First-principles data

## Au6Mg12Ba (R-3m, no. 166), pH: 1
a Pourbaix diagram (r²SCAN, with tabulated energies of ions and oxides) results
Pourbaix decomposition energy at pH 1 and 0.7 V: 3.91 eV per atom
atomic fraction lost to dissolution or gas evolution at pH 1 and 0.7 V (excluding O and H): 68 %
Pilling–Bedworth ratio for the O-containing solids formed at pH 1 and 0.7 V: 0.0